SiS2 (space group P3221), at 1.5 GPa
functional: DFT-r2SCAN
calculated minimum direct band gap: 2.933 eV

BaLi₂Te₂ (space group I4/mmm)
functional: DFT-HSE06
calculated minimum direct band gap: 2.046 eV

InScSb₂S₆ (space group R3m), (0001) plane strained biaxially by +3%, remaining dimensions unchanged
functional: PBE0
calculated minimum direct band gap: 1.821 eV

LiAsSe₂ (space group R3m)
functional: PBE0
calculated minimum direct band gap: 2.415 eV
measured: LiAsSe2 (Cc): band gap = 1.11 eV (powder)

Mg4SSe3 (space group Pm-3m), -1.5% uniaxial strain along [001]
functional: DFT-HSE06
calculated minimum direct band gap: 2.775 eV

CdIn2SiN4 (space group I-42m), at 10 GPa
functional: GLLB-SC
calculated minimum direct band gap: 1.958 eV

SrAgO2 (space group C2/m), +2.4% uniaxial strain along [001], other dimensions held
functional: DFT-HSE06
calculated minimum direct band gap: 1.703 eV

CuBC₄N₄ (space group P4̄3m)
functional: GW (G0W0@r2SCAN)
calculated minimum direct band gap: 5.284 eV

ordered Mg₀.₄Zn₀.₆Se (space group I4̄m2)
functional: WC
calculated minimum direct band gap: 1.770 eV

PbCaF₆ (space group R3̄)
functional: DFT-HSE06
calculated minimum direct band gap: 5.971 eV

ZrS3 (space group P21/m), -1.2% biaxial strain in the (001) plane
functional: GFN1-xTB (tight binding)
remark: doubtful: it relaxed to a cell whose proportions differ from the given one's by over 8%
calculated minimum direct band gap: 1.171 eV
measured: unstrained ZrS3 (ZrSe3 type, P21/m): smallest direct gap = 2.57 eV (single crystal, E perpendicular to b, optical absorption)

Fr5CuO2S (space group P4/mmm)
functional: optPBE-vdW
calculated minimum direct band gap: 0.266 eV

Ba₄N₂HI (space group R3̄m), +2.25% uniaxial deformation along [0001]
functional: DFT-HSE06
calculated minimum direct band gap: 2.129 eV

TaSc₂LiO₆ (space group R3), +1.5% biaxial strain parallel to (0001)
functional: DFT-HSE06
calculated minimum direct band gap: 5.974 eV
E_strain: 5.320 meV per atom
mean biaxial stress (tension positive): 4.825 GPa

CaTiF6 (space group R-3)
functional: DFT-PBEsol
calculated minimum direct band gap: 4.889 eV

Pb2CdSnSe4 (space group R-3m)
functional: TPSSh
calculated minimum direct band gap: 0.585 eV